Simulation summary

Formula, Space group, System, Method, Remark, Result, experiment
TiTaNbMo₃ (010) surface, Cmm2, film thickness 4.5 Å, r2SCAN+rVV10, -, vacuum work function 4.7 eV, -
TiNiSi (100) surface, P4/nmm, film thickness 5.4 Å, LDA, doubtful: it includes the strain energy of another functional's geometry, surface energy 2.9 J m-2, -
B27 titanium monosilicide, -, -, PBEsol, doubtful: it includes the strain energy of another functional's geometry, E_form -0.8 eV/atom, formation enthalpy = -145 kJ/mol (direct reaction calorimetry)
GaBP₂, R3m, "neutral point defect v_P (next to 3 B and 1 Ga), biaxial ε∥ = +1% in (0001) ({111} in cubic indices), 28 atoms/cell, μi from the pure elements", PBEsol, doubtful: it includes the strain energy of another functional's geometry, E_form 3.2 eV, -
calcium hydride chloride (CaHCl), P6₃/mmc, "point defect Se_Cl, sublattice concentration 1/8", PBE, "doubtful: the moment doesn't fit the electron count, so bands are partly filled on this k-mesh", calculated largest spacing between adjacent energy levels near the Fermi level 3.304 eV; calculated energy gap between occupied and unoccupied states 0.000 eV, -
clinopyroxene NaTiSi₂O₆, -, "neutral point defect v_O (site 2 of 3), 40-atom cell, chemical potentials of the pure elements", SevenNet-0 (machine-learned potential), -, E_form 5.7 eV, -
Al₅Sb₂P₂As, C2, -, r2SCAN, doubtful: it includes the strain energy of another functional's geometry, mixing enthalpy with respect to I4̄ Al₅P₄As and I4̄ Al₅Sb₄As 30.66 meV/atom, -
MoPtS3Se, Pm, "sheet, 1 layer", rVV10, -, cleavage energy Ecl 0.4 J m-2, -
ScGaAlInO₆, R3, "point defect Zn_Al, sublattice concentration 1/4", HSEsol, -, calculated largest spacing between adjacent energy levels near the Fermi level 4.245 eV; calculated energy gap between occupied and unoccupied states 0.000 eV; total spin moment per cell 1 Bohr magnetons; maximum local spin moment 0.150 Bohr magnetons, -
SiGeO₄, C222₁, -, LAK, -, average volume per atom 14 Å³ per atom, -
Cs₆OBrCl₃, R3̄c, -, r2SCAN, -, average volume per atom 40 Å³ per atom, -
PbSn₄Se₅, I4/mmm, -, PBEsol, -, average volume per atom 27 Å³ per atom, -